First-principles data

* AlB3P4 [Imm2]: PET-OMat-S+D3(BJ) (machine-learned potential) volume 17.5 Å3/atom
* ordered ZnS₀.₅Se₀.₅ [P3m1], under biaxial strain of +1.5% in the (0001) plane: revPBE+D3 volume 21.2 Å3/atom
* α-Na₂CO₃: DFT-PBE volume 12.7 Å3/atom [observed: Na2CO3 (C2/m): volume 11.52 Å³/atom (diffraction)]
* Cd₂SbI [P-6m2], external pressure of 0.5 GPa: PBEsol+SOC volume 28.7 Å3/atom
* Ba3ZrTi2S9 [P4mm]: DFT-PBEsol volume 22.7 Å3/atom
* Ru₃IrCo₃ [P3m1], under uniaxial strain of -1% in the [0001] direction: PET-OMat-S (machine-learned potential) volume 12.7 Å3/atom
* NbOTe [Pmn2₁], external pressure of 5 GPa: DFT-PBEsol volume 16.9 Å3/atom
* CdZnTe2 [P3m1]: PBE+D3 volume 31.3 Å3/atom
* NaCl-type LaN: PET-OMat-S (machine-learned potential) volume 18.7 Å3/atom [observed: volume 18.62 Å³/atom (diffraction)]
* CdCl₂ [R-3m], under uniaxial strain of +1.5% in the [1-100] direction: PBE+D3(BJ) volume 25.1 Å3/atom [observed: unstrained CdCl2 (R-3m): volume 24.94 Å³/atom (diffraction)]
* YScN₂ [P4/mmm]: WC volume 12.9 Å3/atom
* Pb₄HgS₅ [I-4m2]: TPSS volume 34.6 Å3/atom
* Ba₂SrWO₆ [R-3], under uniaxial strain of +1% in the [0001] direction: DFT (r2SCAN) volume 16.0 Å3/atom
* NaCuO₂ [Cmc2₁]: DFT-PBE volume 12.5 Å3/atom [observed: NaCuO2 (C2/m): volume 11.44 Å³/atom (diffraction)]
* Ag₂Se [P2₁2₁2₁], under biaxial strain of -0.75% in the (001) plane: DFT (LDA) (remark: doubtful: it relaxed to a cell whose proportions differ from the given one's by over 8%) volume 18.7 Å3/atom [observed: unstrained Ag2Se (P212121): volume 19.86 Å³/atom (290 K, diffraction)]
* Ni3Fe [R-3m], +2% uniaxial strain along [11-20]: MACE-MPA-0 (machine-learned potential) volume 11.3 Å3/atom [observed: unstrained Ni3Fe (Pm-3m): volume 11.14 Å³/atom (diffraction)]
* As₂Se₃ [C2/m], under biaxial strain of +2% in the (100) plane: PBE+D3(BJ) volume 23.6 Å3/atom [observed: unstrained As2Se3 (C2/m): volume 23.13 Å³/atom (diffraction)]
* WC [P6₃mc]: DFT (r2SCAN) volume 12.6 Å3/atom [observed: WC (P-6m2): volume 10.32 Å³/atom (diffraction)]
* ordered In₀.₅Al₀.₅P [P-4m2], under uniaxial strain of +1% in the [110] direction: MS2 volume 22.9 Å3/atom
* Y2Pt8GaAl [Cmmm]: PET-OMat-S (machine-learned potential) volume 18.0 Å3/atom
* Ga₂AlP₂As [P3m1], external pressure of 4 GPa: AM05 volume 20.4 Å3/atom
* K2NiF4-type Sr₂MnO₄, under biaxial strain of +0.8% in the (001) plane: DFT-PBE volume 13.2 Å3/atom [observed: unstrained Sr2MnO4 (I4/mmm): volume 12.80 Å³/atom (diffraction)]
* Sc₂InN₃ [C2/m], C2/m atomic arrangement with 44% mixed pairs: DFT-PBEsol volume 11.7 Å3/atom
* V₂Re₃CoGa₂ [R3m]: DFT-PBEsol volume 13.3 Å3/atom
* rock-salt TiC: GFN1-xTB (tight binding) volume 9.8 Å3/atom [observed: volume 10.13 Å³/atom (diffraction)]
* h-ScN [P6₃/mmc]: DFT-PBEsol volume 13.1 Å3/atom [observed: ScN (Fm-3m): volume 11.46 Å³/atom (diffraction)]
* MgO [Fm-3m]: PET-OMat-S (machine-learned potential) volume 9.6 Å3/atom [observed: volume 9.34 Å³/atom (diffraction)]
* Ag₃Bi₂SbO₆ [P-3m1]: SevenNet-l3i5 (machine-learned potential) volume 15.8 Å3/atom
* NaNbO2S [P4/mmm], at 5 GPa: SevenNet-0 (machine-learned potential) volume 15.3 Å3/atom
* ordered Zr₀.₅Ti₀.₅O₂ [Pmn2₁]: DFT-PBE volume 19.3 Å3/atom
* MnPtF₄ [I4/mcm]: PBE+U volume 13.0 Å3/atom
* ZrTiVSi₃ [Amm2]: PET-MAD-S 1.6 (machine-learned potential) volume 15.5 Å3/atom